{"compound": "orthorhombic ordered RuGe0.5Si0.5", "space_group": "Pmn2_1", "method": "DFT (PBE)", "formation energy [eV/atom]": -0.37}
{"compound": "Pb2Hg3Zn3S8", "space_group": "P3m1", "method": "HSE06@PBE", "computed band gap [eV]": 0.91}
{"compound": "TiTaW6", "space_group": "Pmmm", "system": "+1.6% biaxial strain in the (001) plane", "method": "AM05", "density of states within about 0.2 eV of the Fermi level [states/eV per atom]": 0.535}
{"compound": "trigonal ordered Mg0.75Zn0.25S0.5Se0.5", "space_group": "P3m1", "method": "DFT (PBEsol)", "electron effective mass [m_e]": 0.21}
{"compound": "In2ScAlO6", "space_group": "P-6m2", "method": "DFT (PBEsol)", "density [g/cm³]": 5.555, "mean distance to the nearest neighbour [Å]": 2.003, "lattice constant a [Å]": 3.362, "lattice constant c [Å]": 12.14, "mean distance from the In site to its 6 nearest neighbours [Å]": 2.205}
{"compound": "Li2ZnTiH8", "space_group": "P-1", "system": "+3% uniaxial strain along [001]", "method": "DFT (PBEsol)", "lattice constant a [Å]": 5.322, "lattice constant b [Å]": 5.696, "lattice constant c [Å]": 7.461, "density [g/cm³]": 2.234, "mean distance to the nearest neighbour [Å]": 1.752, "shortest distance from H to its first shell of neighbours [Å]": 1.569}
{"compound": "ordered Sn0.5Ge0.5Bi2Te4", "system": "isolated sheet, biaxial strain ε∥ = +1.2%", "method": "DFT (r2SCAN)", "mean distance to the nearest neighbour [Å]": 3.063, "height between the outermost atoms [Å]": 11.03, "shortest distance from Ge to its first shell of neighbours [Å]": 3.053, "longest distance from Ge to its first shell of neighbours [Å]": 3.056}
{"compound": "trigonal Bi2Pt", "space_group": "P31m", "method": "DFT (PBEsol)", "density of states within about 0.2 eV of the Fermi level [states/eV per atom]": 0.414}
{"compound": "GeS", "system": "sheet, -0.5% biaxial strain in its plane", "method": "CHGNet 0.3.0 (machine-learned potential)", "lowest optical phonon at the zone centre (negative if imaginary) [cm⁻¹]": 32.52}
{"compound": "rhombohedral Ta2LiAgO6", "space_group": "R3", "method": "optB88-vdW", "remark": "doubtful: it includes the strain energy of another functional's geometry", "formation energy [eV/atom]": -2.66}
{"compound": "Sn3Ta3C4Ge2", "space_group": "P3m1", "method": "DFT (r2SCAN)", "remark": "doubtful: it includes the strain energy of another functional's geometry", "formation energy [eV/atom]": 0.49}
{"compound": "cubic Cr2FeO4", "space_group": "Fd-3m", "system": "+2% equibiaxial strain in (001)", "experiment": "unstrained Cr2FeO4 (Fd-3m): volume 10.50 Å³/atom (diffraction)", "method": "DFT (PBEsol)", "volume [Å³/atom]": 10.3}
{"compound": "zinc blende ZnS", "space_group": "F-43m", "system": "ε_[111] = +2.4%, uniaxial", "experiment": "unstrained ZnS (β, F-43m): band gap 3.6 eV (0 K)", "method": "hybrid DFT (HSE06)", "computed smallest direct gap [eV]": 3.020}
{"compound": "zinc blende InP", "experiment": "volume 25.41 Å³/atom (diffraction)", "method": "GFN1-xTB (tight binding)", "volume [Å³/atom]": 26.7}
{"compound": "Pb2SnTiO6", "space_group": "Pmm2", "method": "DFT (r2SCAN)", "computed smallest direct gap [eV]": 2.712}
{"compound": "monoclinic TiSiN2O", "space_group": "Cc", "system": "pressurized to 8 GPa", "method": "vdW-DF-C09", "remark": "doubtful", "hole mass (harmonic mean over directions) [m_e]": 1.799}
{"compound": "trigonal HfSiO4", "space_group": "P312", "experiment": "HfSiO4 (hafnon (zircon structure), I41/amd): formation enthalpy -2050.6 kJ/mol (298 K, drop solution calorimetry)", "method": "DFT (PBEsol)", "formation energy [eV/atom]": -3.11}
{"compound": "YScAl2O6", "space_group": "P21/c", "method": "DFT (PBEsol)", "electron effective mass [m_e]": 0.47}
{"compound": "rhombohedral Sn3Zr3N8", "space_group": "R-3m", "method": "DFT (LDA)", "remark": "doubtful: it includes the strain energy of another functional's geometry", "formation energy [eV/atom]": -0.90}
{"compound": "A-type Y2O3", "space_group": "P-3m1", "system": "+1.5% shear strain between [11-20] and [0001]", "experiment": "unstrained Y2O3 (Ia-3): band gap 5.8 eV", "method": "DFT (PBEsol)", "computed band gap [eV]": 4.12}
{"compound": "cubic AlNaK2F6", "space_group": "Fm-3m", "system": "-1.5% equibiaxial strain in (111)", "experiment": "unstrained AlNaK2F6 (Fm-3m): a = 8.116 Å (diffraction); unstrained AlNaK2F6 (elpasolite, Fm-3m): density 2.99 g/cm³ (given as specific gravity)", "method": "DFT (PBEsol)", "lattice constant a [Å]": 8.072, "density [g/cm³]": 3.060, "mean distance to the nearest neighbour [Å]": 2.060, "shortest distance from F to its first shell of neighbours [Å]": 1.815, "longest distance from F to its first shell of neighbours [Å]": 1.815, "strain normal to the (111) plane [%]": 1.160}
{"compound": "B1 CrN", "experiment": "Young's modulus 400 GPa (B1-NaCl); CrN (Fm-3m): C11 540 GPa (film, X-ray diffraction strain analysis of a polycrystalline coating), Poisson's ratio 0.22 (film)", "method": "MACE-MPA-0 (machine-learned potential)", "remark": "not the ground state", "shear modulus (Hill average) [GPa]": 37.51, "Young's modulus (Hill average) [GPa]": 103.6, "elastic constant C11 [GPa]": 319.9, "elastic constant C12 [GPa]": 58.07, "elastic constant C44 [GPa]": 10.37, "Poisson's ratio (Hill average)": 0.381}
{"compound": "MgZn7O8", "space_group": "Cm", "system": "+1% uniaxial strain along [100]", "method": "PBE+D3(BJ)", "electron effective mass [m_e]": 0.19}
{"compound": "rhombohedral PbGe4Se3Te2", "space_group": "R3m", "system": "+2.4% equibiaxial strain in (0001)", "method": "DFT (PBEsol)", "hole mass (harmonic mean over directions) [m_e]": 0.126, "energy relative to the unstrained cell [meV/atom]": 7.865, "mean in-plane stress, positive in tension [GPa]": 2.123}
{"compound": "YLuSe2F2", "space_group": "R-3m", "method": "HSE06@PBE", "computed smallest direct gap [eV]": 3.814}
{"compound": "monoclinic VMoSe4", "space_group": "Pc", "method": "DFT (PBE)", "magnetic moment [μB/atom]": 0.15}
{"compound": "ilmenite NbNaO3", "experiment": "volume 12.83 Å³/atom (diffraction)", "method": "DFT (r2SCAN)", "volume [Å³/atom]": 12.8}
{"compound": "rhombohedral ordered AgBr0.5I0.5", "space_group": "R3m", "method": "PET-OMat-S (machine-learned potential)", "lowest optical phonon at the zone centre (negative if imaginary) [cm⁻¹]": 18.69}
{"compound": "TiO2(B)", "system": "ε_[010] = -1.5%, uniaxial", "experiment": "unstrained TiO2 (anatase, I41/amd): electron mass 1 m_e (single crystal)", "method": "vdW-DF-cx", "electron effective mass [m_e]": 1.90}
{"compound": "body-centered cubic Cd", "experiment": "Cd (P63/mmc): volume 21.59 Å³/atom (diffraction)", "method": "DFT (PBEsol)", "volume [Å³/atom]": 21.4}
{"compound": "rhombohedral PbZn2GeO6", "space_group": "R3", "method": "DFT (PBE)", "formation energy [eV/atom]": -1.25}
{"compound": "orthorhombic Zr2Pb4Sb2O13", "space_group": "Imm2", "system": "-3.6% strain along the [100] axis, no transverse cell relaxation", "method": "PBE0@PBE", "computed smallest direct gap [eV]": 4.084}